| crystal | symmetry | system | theory | result | experiment |
|---|---|---|---|---|---|
| Al$_3$Ca$_3$Ge$_2$Zn(10-10) surface | No. 189 | 12.1-Å-thick slab | r2SCAN+SOC | workfunction 2.8 eV | - |
| NbSeTe | No. 160 | sheet, thickness of 3 layers | r2SCAN+D3(BJ) | mean nearest-neighbor separation 2.664 Å; distance between the outermost atomic planes 16.76 Å; mean interlayer spacing ⟨d⟩ 6.644 Å | - |
| CrNaSe$_2$ | No. 160 | - | DFT-PBEsol | E$_{form}$ -0.8 eV atom⁻¹ | - |
| AuBaGe | - | (11-20) film, with a thickness of about 9 Å, orientation given in the ordered crystal's own axes | DFT-PBEsol | workfunction 3.2 eV | - |
| Ba$_2$CaO$_6$W(010) surface | No. 12 | 5.9-Å-thick slab | WC | conduction band minimum below the vacuum level 1.4 eV | - |
| HfMnIr2 | Fm-3m | (110) surface, 8.9 Å film | hybrid DFT (HSE06) | density of states within about 0.2 eV of the Fermi energy 0.381 states/eV per atom; spin polarization near E$_F$ 3.88 %; largest local spin magnetic moment μ$_{spin}$ 4.456 Bohr magnetons | - |
| FePt2 | P-62m | (10-10) surface, 12.7 Å film | hybrid DFT (HSE06) | magnetic moment per atom 1.4 μB per atom | - |
| As$_2$Nb | No. 12 | - | DFT (r2SCAN) | lattice parameter a 9.372 Å; b-axis lattice constant 3.419 Å; lattice parameter c 7.846 Å | a = 9.354, b = 3.381, c = 7.799 Å (on the paper's own axes) |